Computed values

Within r2SCAN, a neutral Cu-on-Pd antisite (4-fold site) in Pd3CuO6 (space group Cmmm) (30-atom cell, from the pure elements) is found to have an energy of formation of -0.12 eV.
Within MACE-MPA-0 (machine-learned potential), a neutral Au-on-Pd antisite (Au_Pd) (next to 4 Au, 6 Pd and 2 Sb) in Au2Pd5Sb (space group C2/m, monoclinic) (32-atom cell, μ_i = μ_i(pure element)) is found to have an energy of formation of 0.33 eV.
The (10-11) surface of La2CuAl6Si4 (space group R-3m) (10.8 Å film) was studied in PBEsol, where its vacuum work function equals 3.57 eV.
a (001)-oriented B3NbSc surface (space group Cmcm, orthorhombic) (film thickness 6.2 Å) was studied in r2SCAN+D3(BJ), where its electronic DOS in a window of about ±0.2 eV centered on the Fermi energy equals 0.473 states/eV per atom.
AlCuPt2 (space group P4/mmm, tetragonal) was studied in HSE06, where its electronic DOS in a window of about ±0.4 eV centered on the Fermi energy equals 0.170 states/eV per atom.
Within r2SCAN+D3(BJ), Ag3AsCa3Sb2 (space group P-62m, hexagonal) is found to have a calculated VBM–CBM gap of 0.00 eV.
Within HSE06+D3(BJ), Sb substituting for Zr in Hf2ZrS2Se4 (space group P-3m1) (1 in 4) is found to have a calculated widest band gap in the vicinity of the Fermi level of 0.628 eV.
A neutral Cd vacancy (V_Cd) (site 1 of 3) in AlCd3InO6 (space group R3m, rhombohedral) (calculated in a cell of 33 atoms) was studied in PBE0-1/3, where its calculated widest band gap in the vicinity of the Fermi level equals 0.581 eV, its calculated HOMO-LUMO energy gap ΔE_HL equals 0.243 eV, its total magnetization of the cell equals 2 Bohr magnetons and its largest local spin magnetic moment μ_spin equals 0.724 Bohr magnetons.
Within r2SCAN, ordered Mg0.5Zn0.5S (space group I-42d, tetragonal) is found to have a unit-cell parameter a of 5.538 Å and a length of lattice vector c of 11.01 Å.
Ba5Bi5Ga2 (space group C2/m, monoclinic) was studied in r2SCAN, where its E_f equals -0.88 eV atom⁻¹.
The (100) surface of Ba2In3Bi2 (space group C2/m) (11.5 Å film) was studied in PBEsol, where its electronic DOS in a window of about ±0.2 eV centered on the Fermi energy equals 0.573 states/eV per atom.
A nanosheet of ordered In0.5Ga0.5S (space group P63mc, hexagonal) (number of layers: 1) was studied in rev-vdW-DF2, where its energy of cleavage equals 0.26 J/m2.
Within PBEsol, a neutral S interstitial (S_i) in ordered Mg0.375Cd0.125Zn0.5S (space group Cm, monoclinic) (32-atom cell, μ_i = μ_i(pure element)) is found to have an energy of formation of 1.48 eV.
Within r2SCAN, a (001)-oriented Co4Cr surface (space group I4/m, tetragonal) (film thickness 5.2 Å) (remark: doubtful: the cells may be in different spin or electronic states, so their differences needn't come from the stated change) is found to have a vacuum work function of 4.13 eV.
Within r2SCAN, a (110)-oriented CdPb2SeTe2 surface (space group C2/m, monoclinic) (film thickness 8.3 Å) is found to have a calculated VBM–CBM gap of 1.51 eV.
Ni2SnZr (space group Fm-3m, cubic) was studied in LDA, where its average volume per atom equals 14.8 A^3/atom. In experiments on it, the volume is 15.38 Å³/atom (diffraction).
Within HSE06, CKNSe (space group P21/c, monoclinic) is found to have a smallest interatomic separation of 1.168 Å.
Au20Cu14Pt (space group R3, rhombohedral) was studied in r2SCAN+SOC, where its electronic DOS in a window of about ±0.4 eV centered on the Fermi energy equals 0.305 states/eV per atom.
A Ca substitutional on Ba (Ca_Ba) in cubic BaNbO3 (1 out of 8) was studied in r2SCAN (remark: doubtful), where its electronic DOS in a window of about ±0.4 eV centered on the Fermi energy equals 0.288 states/eV per atom.
Within r2SCAN+rVV10, GeO4Pt (space group Cmmm, orthorhombic) is found to have an average volume per atom of 10.0 A^3/atom.
ordered CuGa0.75Al0.25Se2 (space group P1, triclinic) was studied in SCAN+rVV10, where its calculated widest band gap in the vicinity of the Fermi level equals 0.643 eV and its calculated HOMO-LUMO energy gap ΔE_HL equals 0.643 eV.
An Al substitutional on Co (Al_Co) in AgCo4Hf (space group F-43m, cubic) (1 out of 16) was studied in HISS, where its electronic DOS in a window of about ±0.4 eV centered on the Fermi energy equals 0.241 states/eV per atom, its spin polarization near the Fermi level equals 32.80 %, its total magnetization of the cell equals 25.62 Bohr magnetons and its largest local spin magnetic moment μ_spin equals 2.052 Bohr magnetons.
Si substituting for Mg in wolframite-type MgMoO4 (space group P2/c) (1 in 4) was studied in HSE06 (remark: doubtful: two programs disagree under PBEsol), where its calculated widest band gap in the vicinity of the Fermi level equals 1.924 eV and its largest local spin magnetic moment μ_spin equals 0.552 Bohr magnetons. In experiments on MgMoO4 (C2/m), the optical gap is 4.97 eV (the energy at which the edge's Urbach tails converge, from 100 to 500 K, by optical absorption, on a single crystal).
The (100) surface of Ru2CuAl6 (space group C2/m) (8.4 Å film) was studied in MACE-MPA-0 (machine-learned potential), where its surface energy σ equals 1.38 J/m2.
Within r2SCAN, a (010)-oriented Al6Ni5Ru surface (space group Cmmm, orthorhombic) (film thickness 18.4 Å) is found to have an electronic DOS in a window of about ±0.2 eV centered on the Fermi energy of 0.458 states/eV per atom.
Within DD-RSH-CAM, a F substitutional on O (F_O) (5-fold site) in CrLiO4Rb (space group P31c, trigonal) (12.5% F doping) (remark: doubtful: the run may have ended in a false, metastable or unconverged electronic or spin state) is found to have a calculated widest band gap in the vicinity of the Fermi level of 2.704 eV, a calculated HOMO-LUMO energy gap ΔE_HL of 0.000 eV and a largest local spin magnetic moment μ_spin of 1.889 Bohr magnetons.
Within HSE12s, Pd substituting for Ag in ScAgGa (space group P-6m2) (25% Pd) is found to have an electronic DOS in a window of about ±0.4 eV centered on the Fermi energy of 0.419 states/eV per atom.
Within HSE06, nickel monosilicide (space group C2/m, monoclinic) (remark: doubtful: it includes the strain energy of another functional's geometry) is found to have an E_f of -0.43 eV atom⁻¹. Experiment gives NiSi (Pnma) a formation enthalpy of -86.3 kJ/mol.
Within rev-vdW-DF2, Ba3Mg4Zn4 (space group I-42m, tetragonal) is found to have an electronic DOS in a window of about ±0.4 eV centered on the Fermi energy of 0.808 states/eV per atom.
Within rev-vdW-DF2, La4PPdS2 (space group P2/m, monoclinic) is found to have an electronic DOS in a window of about ±0.4 eV centered on the Fermi energy of 0.626 states/eV per atom.
A neutral P vacancy (V_P) (site 1 of 3) in Al7AsP6 (space group Imm2, orthorhombic) (28-atom cell, μ_i = μ_i(pure element)) was studied in LDA (remark: doubtful: it includes the strain energy of another functional's geometry), where its energy of formation equals 4.08 eV.
As3PPd2Sr (space group Imm2, orthorhombic) was studied in r2SCAN, where its calculated VBM–CBM gap equals 0.00 eV.